Calculated properties

## Cu2MgGeTe4 [I-42m]
PET-OMat-S+D3(BJ) (machine-learned potential) results
mean atomic volume: 27.8 A^3/atom

## SnS2 [Pbca], on the lattice of ZrS2
PET-MAD-S 1.6 (machine-learned potential) results
lowest q = 0 optical phonon frequency ν_opt (minus sign if imaginary): 51.35 cm^-1

## LaMn2Al2C [P4/mmm]
LDA results
remark: doubtful: the result may owe much to the strain of another method's geometry
magnetic moment: 0.28 Bohr magnetons per atom

## Mg2Hg3SeTe4 [R3m]
HSE06 results
theoretical bandgap: 0.45 eV

## orthorhombic tridymite (SiO2) [C2221], +0.5% biaxial strain in the (001) plane
GGA-PBEsol results
remark: without LO-TO splitting
maximum zone-center phonon frequency (no LO-TO splitting): 1233 cm^-1
experiment: unstrained SiO2 (P42/mnm): highest zone-centre phonon = 966.2 cm⁻¹ (Raman)

## Ge2SiC [P-4m2], under an applied pressure of 12 GPa
SOGGA11 results
mean atomic volume: 14.9 A^3/atom

## SrBr2 [Pnma]
HSE06 results
mean atomic volume: 35.7 A^3/atom
experiment: volume = 37.65 Å³/atom (diffraction)

## Sc2ZnSnO6 [R3]
rigid-ion Morse (force field) results
lowest q = 0 optical phonon frequency ν_opt (minus sign if imaginary): 134.3 cm^-1

## Zn2PbGeP4 [I-4]
r²SCAN results
direction-averaged hole mass mh (harmonic mean): 0.144 mₑ
maximum phonon frequency at Γ (simulation cell): 361.5 cm^-1
E_mix (ref. ZnGeP2 and ZnPbP2, both I-42d): 12.51 meV atom⁻¹

## B5P3AsSb [R3m]
LDA results
remark: doubtful: it includes the strain energy of another functional's geometry
formation enthalpy: -0.09 eV atom⁻¹

## SnPt3S8 [P-3m1]
r2SCAN+rVV10 results
remark: doubtful: it includes the strain energy of another functional's geometry
formation enthalpy: -0.53 eV atom⁻¹

## Pt3Cu2 [R-3m], under an applied pressure of 4 GPa
r²SCAN results
volume strain εV: -1.680 %

## Ba3Sc2Cu2O5S2 [I4/mmm], uniaxial strain ε = -0.75% along [001]
r²SCAN results
mean atomic volume: 16.6 A^3/atom

## OsAgO4 [I-4]
MACE-MPA-0 (machine-learned potential) results
remark: doubtful: it relaxed to a cell whose proportions differ from the given one's by over 8%
lowest q = 0 optical phonon frequency ν_opt (minus sign if imaginary): 26.86 cm^-1

## BaSr5O6 [P-62m]
LDA results
formation enthalpy: -3.01 eV atom⁻¹

## Na3ClF2 [P-3m1]
SOGGA11 results
mean atomic volume: 19.1 A^3/atom

## Ba2SrB2O6 [R-3m]
PET-OMAD-S (machine-learned potential) results
shear modulus (VRH average): 34.36 GPa
Hill Young's modulus EH: 90.21 GPa
elastic tensor component C11: 165.6 GPa
elastic tensor component C12: 86.15 GPa
elastic tensor component C13: 40.86 GPa
elastic tensor component C33: 99.38 GPa

## hexagonal-diamond Ge [P6_3/mmc], uniaxial strain ε = -1.5% along [1-100]
B3LYP results
theoretical bandgap: 0.88 eV

## MnCo [Pmma]
PET-OMat-S (machine-learned potential) results
mean atomic volume: 10.4 A^3/atom

## TaW3 [Immm], -2% (001) biaxial strain
EAM (force field) results
mean atomic volume: 15.9 A^3/atom

## Sr4PbS5 [I4/m]
MACE-MPA-0 (machine-learned potential) results
formation enthalpy: -1.84 eV atom⁻¹

## Zr3S4Se2 [P3m1]
SOGGA11 results
remark: doubtful: it includes the strain energy of another functional's geometry
formation enthalpy: -1.49 eV atom⁻¹

## K3NaTe2 [P-4m2]
GGA-PBEsol results
lowest q = 0 optical phonon frequency ν_opt (minus sign if imaginary): 49.93 cm^-1
average high-frequency dielectric constant: 3.750
orientationally averaged refractive index in the long-wavelength limit: 1.937
birefringence Δn (ne − no): -0.003

## InGa2Ge [P4/mmm]
GGA-PBEsol results
formation enthalpy: 0.10 eV atom⁻¹